Calculated properties

With r2SCAN+DMFT at 600 K with a fixed double counting, we obtain for Ti₇Mn₈Sn₅ [I-4m2] a share of the density of states projected onto magnetic ions at the poorer gap edge in dynamical mean-field theory (0 if there is no gap or a wide band sets it) of 0.00 %.

With r²SCAN, we obtain for La₈Fe₄Ti₄GeAsP₂N₁₂ [Pmm2] (remark: the magnetic order is undecided) a maximum atomic magnetic moment μ_max of 2.83 Bohr magnetons, a μ_0M_s of 0.02 T, an absolute spin polarisation at the Fermi level of 52 % and an energetic preference for ferromagnetism over the lowest-lying alternative ordering of -188 meV per magnetic atom.

Calculations on SrGePN₃ [Ama2] with r²SCAN yield a theoretical E_g of 2.29 eV.

With r²SCAN, we obtain for Cr₂Zn [I4/mmm] a ΔH_f of 0.03 eV/atom.

With r²SCAN, we obtain for CaV₄CoInSi [Pmma] a ΔH_f of -0.40 eV/atom.

Calculations on MgBe₂H₆ [C2/c] with HSE06 yield a theoretical E_g (direct) of 6.09 eV.

With r²SCAN, we obtain for CsFeSe₂ [C2/c] a magnetic moment per atom of 0.00 μB/atom.

With r²SCAN, we obtain for LaZrO₂ [P3] a ΔH_f of -2.95 eV/atom.

With r²SCAN, we obtain for Ti₂MoN₄ [Pnma] a cell volume per atom of 10.5 Å3/atom.

Calculations on TiCoRhIn [F-43m] with r²SCAN yield a bulk modulus B of 171 GPa.

Calculations on Ga₂Mo₄O₉ [P-3c1] with r2SCAN+U yield a ΔH_f of -1.99 eV/atom.

Calculations on IrWO5 [P-1] with r2SCAN+rVV10 (remark: the magnetic order is undecided) yield a magnetic moment per atom of 0.01 μB/atom.

Calculations on LiAt [F-43m] with r2SCAN+rVV10 yield a cell volume per atom of 35.3 Å3/atom.

With r2SCAN+rVV10, we obtain for CoO₂H [Pbcn] a magnetic moment per atom of 0.00 μB/atom.

With r²SCAN, we obtain for FeGe [Cmcm] a maximum atomic magnetic moment μ_max of 2.51 Bohr magnetons, a μ_0M_s of 0.00 T, an absolute spin polarisation at the Fermi level of 0.00 % and an energetic preference for ferromagnetism over the lowest-lying alternative ordering of -60 meV per magnetic atom. Experimentally, FeGe (P213) has a net moment of 0.5 μB/atom (on a bulk sample). Experimentally, FeGe (P6/mmm) has an ordered moment of 1.7 μB (for Fe, roughly).

With r²SCAN, we obtain for VRuRhIr [Pmmm] a ρ of 13.70 g/cm^3, a formation energy with respect to competing phases of 17 meV atom⁻¹, a cohesive energy per atom of 6.26 eV/atom and an electronic DOS g(E_F) of 0.75 per eV per atom.

Calculations on a CsK₄BaMg₈Ga₈(NO)F₄₈·2H₂O(-111) slab [P1] with r²SCAN yield a γ_surf of 0.54 J/m^2.

Calculations on Mg₄HgO₅ [R-3m] with r2SCAN+rVV10 yield a ρ of 5.91 g/cm^3, a formation energy with respect to competing phases of 23 meV atom⁻¹ and a cohesive energy per atom of 4.71 eV/atom.

Calculations on a HfZr₂Ta₂Al₂Si(210) slab [Cmcm] with r²SCAN yield a work function φ of 4.13 eV.

Calculations on MoO₂ [I4₁/amd] with r2SCAN+U yield a shear modulus G of 49 GPa and an E of 134 GPa.

With r²SCAN, we obtain for LaNbO [P-1] a ΔH_f of -1.97 eV/atom.

Calculations on LaTiAs₂ [Pnma] with r2SCAN+rVV10 yield a magnetic moment per atom of 0.00 μB/atom.

With DD-r2SCANH, we obtain for BeO [Pnma] a DD-r²SCANH E_g(min. direct) − E_g(fundamental) of 0.06 eV.

Calculations on Cu₃FeGa₄O₉ [P-6m2] with r2SCAN+U yield a magnetic moment per atom of 0.00 μB/atom.